First-principles data

Al4Ni3Ru in No. 123 by PET-OMat-S (machine-learned potential) -> volume 12.4 A^3/atom
CdZn5Fe in No. 40 by SevenNet-l3i5 (machine-learned potential) -> volume 15.6 A^3/atom
Fe5ZrSc4 in No. 123, external pressure of 6 GPa by r2SCAN (remark: doubtful: the run may have ended in a false, metastable or unconverged electronic or spin state) -> volume 15.3 A^3/atom
Co2MnCrZr2 in No. 63 by HISS (remark: doubtful: it relaxed to a cell whose proportions differ from the given one's by over 8%) -> volume 17.9 A^3/atom
Cu3Au4 in No. 139 by r2SCAN -> volume 15.0 A^3/atom
Zn7Cu in No. 225 by BEEF-vdW -> volume 15.0 A^3/atom
Ca2Sr2Sb2S in No. 139 by PET-OMAD-S (machine-learned potential) -> volume 31.9 A^3/atom
Al5H9 in I4mm by r²SCAN+D3(BJ) -> volume 17.8 A^3/atom
AuSrGe2 in No. 63 by PBEsol -> volume 22.5 A^3/atom
Pd2PtC2 in C2 by PBEsol -> volume 12.2 A^3/atom
MgIrSn2 in Cmcm by r2SCAN -> volume 20.4 A^3/atom
silica in No. 40 by r2SCAN -> volume 15.2 A^3/atom; vs expt.: SiO2 (P3221): volume = 12.57 Å³/atom (diffraction)
TiNiGe in P-62m, -1.6% biaxial strain in the (10-10) plane by optPBE-vdW -> volume 13.9 A^3/atom
TiSOCl6 in No. 2, external pressure of 1 GPa by rev-vdW-DF2 -> volume 22.6 A^3/atom
PbAuSb in No. 216 by HSE06 -> volume 27.3 A^3/atom
Ir3La2GeSi4 in No. 115, external pressure of 1.5 GPa by PET-OMat-S (machine-learned potential) -> volume 18.1 A^3/atom